Calculated properties

[GGA-PBE] germanium disulfide, 2D sheet: ionization energy = 5.69 eV
[r²SCAN] TiSn3S4Se4 (C2/m), uniaxially strained by -1.2% along [001]: ΔE vs. the undeformed cell = 1.015 meV/atom, uniaxial stress (tension positive) = -1.020 GPa
[GGA-PBEsol] K4InTaCl12 (R-3m) (remark: doubtful): directional harmonic mean hole mass ⟨1/m_h*⟩⁻¹ = 2.339 m_0
[HSE06@PBE] MoCl6 (Im-3m): calculated minimum direct band gap = 2.849 eV
[GGA-PBE] B1 rubidium chloride, +1.5% biaxial strain parallel to (001): ΔE vs. the undeformed cell = 1.729 meV/atom, mean in-plane stress (negative in compression) = 0.469 GPa
[LDA] ZnSnN2 (P3m1): atomic volume = 13.3 A^3/atom
[LDA (VWN)] SrHg (Pm-3m): calculated band gap E_g = 0.00 eV
[GGA-PBEsol] CuAgIn5Sn (P4mm), at 1 gigapascals (remark: doubtful): density of states within about 0.2 eV of the Fermi energy = 0.342 states/eV per atom
[PET-OMat-S (machine-learned potential)] Fe3Pb2 (R-3m): atomic volume = 17.8 A^3/atom
[r²SCAN] GeTaVS6, 2D sheet: E_vac − E_CBM = 5.38 eV
[SevenNet-l3i5+D3(BJ) (machine-learned potential)] LuScO2Br2 (P4mm): min. optical phonon freq. at Γ (imag. as negative) = 44.19 cm-1
[r²SCAN] GdIn (Pm-3m): atomic volume = 27.2 A^3/atom; vs lab value: volume = 28.09 Å³/atom (diffraction)
[r²SCAN] bcc Fe (Im-3m): net magnetic moment μ = 2.56 μ_B/atom; vs lab value: saturation moment per atom = 2.2 μB (bcc)
[HSE06@PBE] ordered In0.75Ga0.25P (P3m1), under uniaxial strain of +2% in the [1-100] direction, other dimensions fixed: calculated band gap E_g = 0.97 eV; vs lab value: In0.75Ga0.25P (P63mc): band gap = 1.6 eV (nanostructure, 10 K, photoluminescence assigned to band-to-band emission)
[PET-MAD-S 1.6 (machine-learned potential)] Be3TlPBi2 (P-6m2): atomic volume = 22.0 A^3/atom
[PBE+D3] ordered Mg0.5Zn0.5O (P3m1): average ε_∞ = 3.728